{"compound": "CoNbPb", "space_group": "#216", "system": "(110) plane strained biaxially by +4.5%", "method": "DFT-PBEsol", "volumetric mass density [g/cm^3]": 10.68, "average nearest-neighbour interatomic distance [Å]": 2.555, "minimum first-shell distance around Nb [Å]": 2.524, "longest Nb–X distance (X = first-shell neighbor) [Å]": 2.735, "perpendicular strain ε⊥ along the (110) normal [%]": -4.235}
{"compound": "La₃O₆Y", "space_group": "#6", "method": "HSE06@PBE", "computed smallest valence-to-conduction band gap at the same k-point [eV]": 5.756}
{"compound": "C₄Nb₂TaV", "space_group": "#160", "system": "+1.5% strain along [0001], no Poisson relaxation", "method": "optB88-vdW", "DOS near EF (about ±0.2 eV) [states/eV per atom]": 0.414}
{"compound": "wurtzite AlP", "system": "+2.25% [112̄0]/[0001] shear strain", "method": "DFT-PBEsol", "remark": "without LO-TO splitting", "highest phonon wavenumber at q = 0 (without LO–TO splitting) [cm-1]": 433}
{"compound": "SbScSe₃", "space_group": "#160", "method": "DFT (r2SCAN)", "remark": "doubtful", "me* [m_e]": 0.18}
{"compound": "ordered Si₀.₅Ge₀.₅", "space_group": "#187", "system": "(101̄0) plane strained biaxially by -1.5%", "method": "Tersoff (force field)", "volume [Å³ per atom]": 21}
{"compound": "baddeleyite-type NNbO", "space_group": "#14", "system": "(001) plane strained biaxially by +3%", "method": "DFT-PBE", "remark": "doubtful", "hole eff. mass (directional harmonic avg.) [m_e]": 1.157}
{"compound": "α-LiAlO2", "space_group": "R-3m", "system": "-2.4% biaxial strain in the (0001) plane", "method": "GW (G₀W₀@PBEsol)", "computed electronic band gap [eV]": 9.9}
{"compound": "CuAlAsBr", "space_group": "R3m", "method": "PBE+D3(BJ)", "DOS near EF (about ±0.2 eV) [states/eV per atom]": 0.427, "Fermi-surface average of vF [10⁵ m/s]": 5.980}
{"compound": "V13Cu3", "space_group": "P4/mmm", "method": "MACE-MPA-0 (machine-learned potential)", "minimum optical phonon frequency ω_min at the Γ point (imaginary modes negative) [cm-1]": 51.04}
{"compound": "Al₄Mo₂NiRh", "space_group": "#166", "method": "DFT (r2SCAN)", "E_f [eV per atom]": -0.3}
{"compound": "perovskite GeMgO₃", "space_group": "#62", "system": "(001) plane strained biaxially by -0.5%", "method": "LAK", "computed smallest valence-to-conduction band gap at the same k-point [eV]": 4.130, "lab value": "unstrained GeMgO3 (Pbca): optical gap = 5.68 eV (polycrystal, 295 K, diffuse reflectance)"}
{"compound": "As₂Sb₂Se₃Te₃", "space_group": "#6", "system": "-2.4% strain applied along the [100] axis", "method": "PET-OMAD-S+D3(BJ) (machine-learned potential)", "strain energy [meV atom⁻¹]": 1.709, "uniaxial tensile stress (negative in compression) [GPa]": -0.889}
{"compound": "ideal beta-cristobalite O₂Si", "system": "(111) plane strained biaxially by +0.5%", "method": "Tersoff (force field)", "remark": "without LO-TO splitting", "highest phonon wavenumber at q = 0 (without LO–TO splitting) [cm-1]": 1233, "lab value": "unstrained O2Si (rutile (stishovite), P42/mnm): highest zone-centre phonon = 967 cm⁻¹ (Raman scattering)"}
{"compound": "LuO₃Sc", "space_group": "#156", "method": "DFT-PBEsol", "remark": "doubtful: the cell is unstable against strain in DFT", "elastic stiffness coefficient c11 [GPa]": 277.9, "elastic stiffness coefficient c12 [GPa]": 167.6, "elastic stiffness coefficient c13 [GPa]": 117.0, "elastic stiffness coefficient c33 [GPa]": 199.6, "elastic stiffness coefficient c44 [GPa]": 89.94}
{"compound": "VReS4", "space_group": "P-6m2", "system": "+3% biaxial strain in the (0001) plane", "method": "PBE+D3(BJ)", "perpendicular strain ε⊥ along the (0001) normal [%]": -0.610}
{"compound": "N₂NbV", "space_group": "#123", "method": "DFT-PBEsol", "volume [Å³ per atom]": 10}
{"compound": "GeSi₅", "space_group": "#156", "method": "DFT-PBE", "lattice parameter a [Å]": 3.896, "unit-cell parameter c [Å]": 9.542, "volumetric mass density [g/cm^3]": 2.820, "average nearest-neighbour interatomic distance [Å]": 2.374}
{"compound": "F₃Sb", "space_group": "#62", "method": "r2SCAN+D3(BJ)", "computed smallest valence-to-conduction band gap at the same k-point [eV]": 5.373}
{"compound": "FeS₆Ta₃", "space_group": "#182", "system": "spins antiparallel between neighbouring (0001) planes", "method": "DFT-PBE", "net magnetic moment μ [Bohr magnetons per atom]": 0.0}
{"compound": "B₂CoMn", "space_group": "#31", "method": "MACE-MPA-0 (machine-learned potential)", "isotropic shear modulus μ (Hill approximation) [GPa]": 165.0, "E_VRH [GPa]": 399.2}
{"compound": "Pb2SSe", "space_group": "R-3m", "method": "rev-vdW-DF2", "E − E(Amm2) [meV atom⁻¹]": -46.96}
{"compound": "CMoSZr", "space_group": "#186", "system": "P3m1 atomic arrangement with 100% mixed pairs", "method": "PET-MAD-S 1.6 (machine-learned potential)", "volume [Å³ per atom]": 14}
{"compound": "TlSe-type InTe₂Tl", "method": "DFT-PBEsol", "remark": "without LO-TO splitting", "highest phonon wavenumber at q = 0 (without LO–TO splitting) [cm-1]": 184}